Computed values

* Zr9VO20 (P1): DFT-HSE06 average volume per atom 11.6 Å^3/atom
* Pt3P7 (P21/c): r²SCAN+rVV10 average volume per atom 15.6 Å^3/atom
* Ca3Ti2VN6 (P2_1/m), non-spin-polarized: DFT-r2SCAN average volume per atom 13.0 Å^3/atom
* AuCr2SbO4 (P3): r²SCAN+U+rVV10 average volume per atom 13.4 Å^3/atom
* ScAg2Sn (P6_3/mmc): DFT-r2SCAN average volume per atom 20.4 Å^3/atom
* Ti4C (P2_1/m): DFT-r2SCAN average volume per atom 15.0 Å^3/atom
* LaCuSiTe4 (Ama2): r²SCAN+rVV10 average volume per atom 29.9 Å^3/atom
* MnFe3B2 (Amm2): DFT-r2SCAN average volume per atom 9.4 Å^3/atom
* SrMnGeO5 (Pnnm): r²SCAN+U average volume per atom 13.3 Å^3/atom
* MnNb8O7 (P4/mmm): DFT-r2SCAN average volume per atom 12.8 Å^3/atom
* WO3 (P6_3): DFT-r2SCAN average volume per atom 14.9 Å^3/atom [measured: WO3 (P21/c): volume = 13.22 Å³/atom (diffraction)]
* CuC (R-3m): r²SCAN+rVV10 average volume per atom 10.1 Å^3/atom
* NiTiSiO5 (P2_1/c): r²SCAN+U average volume per atom 11.2 Å^3/atom
* In6As10O23 (Cm): r²SCAN+rVV10 average volume per atom 13.8 Å^3/atom
* Li7O2 (P2_1/m): DFT-r2SCAN average volume per atom 12.3 Å^3/atom
* GeNbO (Amm2): DFT-r2SCAN average volume per atom 16.5 Å^3/atom
* SrMnN2 (P4/nmm): DFT-r2SCAN average volume per atom 13.3 Å^3/atom
* Li4NbO5 (P1): DFT-r2SCAN average volume per atom 9.6 Å^3/atom
* VOF (Pmn21): r²SCAN+U average volume per atom 11.0 Å^3/atom
* SrHfN2 (P4/nmm): DFT-r2SCAN average volume per atom 16.7 Å^3/atom
* LaBi2ScO6 (Pc): r²SCAN+rVV10 average volume per atom 14.8 Å^3/atom
* Na2HfSiO5 (P2_1/c), non-spin-polarized: DFT-r2SCAN average volume per atom 12.4 Å^3/atom
* Cu3As2 (P-42_1m): r²SCAN+rVV10 average volume per atom 16.4 Å^3/atom
* AgNbO3 (R-3): DFT-r2SCAN average volume per atom 13.5 Å^3/atom [measured: AgNbO3 (Pbcm): volume = 12.15 Å³/atom (292 K, diffraction)]
* BaAl2S4 (I422): DFT-r2SCAN average volume per atom 25.8 Å^3/atom
* Sr12Co5FeGa6As6O18 (C222): DFT-r2SCAN average volume per atom 15.1 Å^3/atom
* HfTi2Nb6WSe16 (P-6m2): r²SCAN+rVV10 average volume per atom 20.8 Å^3/atom
* CdSn2As2 (C2): r²SCAN+rVV10 average volume per atom 29.3 Å^3/atom
* Bi2SbTe5 (P-3m1): r²SCAN+rVV10 average volume per atom 34.2 Å^3/atom
* LaFe2GeC (Cmcm): DFT-r2SCAN average volume per atom 16.0 Å^3/atom
* MgAl3O (P3m1): DFT-r2SCAN average volume per atom 13.5 Å^3/atom
* Cu2ZnMnIn2O6 (Pm): r²SCAN+U average volume per atom 13.4 Å^3/atom